Calculated properties

DFT (LDA) run on AgGa2Mo in #123 finished: formation energy = -0.02 eV per atom
DFT-PBEsol run on ScHf2Zr2 in C2/m finished: formation energy = 0.04 eV per atom
DFT-r2SCAN run on Ni3Cu in P4/mmm finished: formation energy = 0.03 eV per atom
MACE-MPA-0 (machine-learned potential) run on Hg2PCl2 in C2/m finished: formation energy = -0.50 eV per atom
MACE-MPA-0 (machine-learned potential) run on Pd7Sb in Fm-3m finished: formation energy = -0.23 eV per atom
DFT-PBEsol run on N2NbV in #25, (3+3) SL finished: formation energy = -1.28 eV per atom
PET-OMat-S (machine-learned potential) run on Al3CoIrNiZr3 in #174 finished: formation energy = -0.73 eV per atom
DFT-r2SCAN run on Sc4InAl2N7 in R3m finished: formation energy = -1.56 eV per atom
optB88-vdW run on BaPb3F8 in Pm-3m (remark: doubtful: it includes the strain energy of another functional's geometry) finished: formation energy = -2.98 eV per atom
DFT-HSE06 run on half-Heusler CdLiSb (remark: doubtful: it includes the strain energy of another functional's geometry) finished: formation energy = -0.47 eV per atom
mBEEF run on Fe2GeIn in #225 (remark: not the ground state; doubtful) finished: formation energy = 0.34 eV per atom
SevenNet-0 (machine-learned potential) run on BaN2Se4SrTa2 in #107 finished: formation energy = -1.11 eV per atom
PBEsol+D3 run on AsBiCs2LiNa3 in #6 finished: formation energy = -0.49 eV per atom
r²SCAN+rVV10 run on BaCdGe in #194 (remark: doubtful: it includes the strain energy of another functional's geometry) finished: formation energy = -0.59 eV per atom
MACE-MPA-0 (machine-learned potential) run on Zr2Co in I4/mcm finished: formation energy = -0.26 eV per atom; vs experimental value: formation enthalpy = -79.19 kJ/mol (298 K, direct synthesis calorimetry)
DFT-PBEsol run on MgCdO2 in I-42d finished: formation energy = -1.82 eV per atom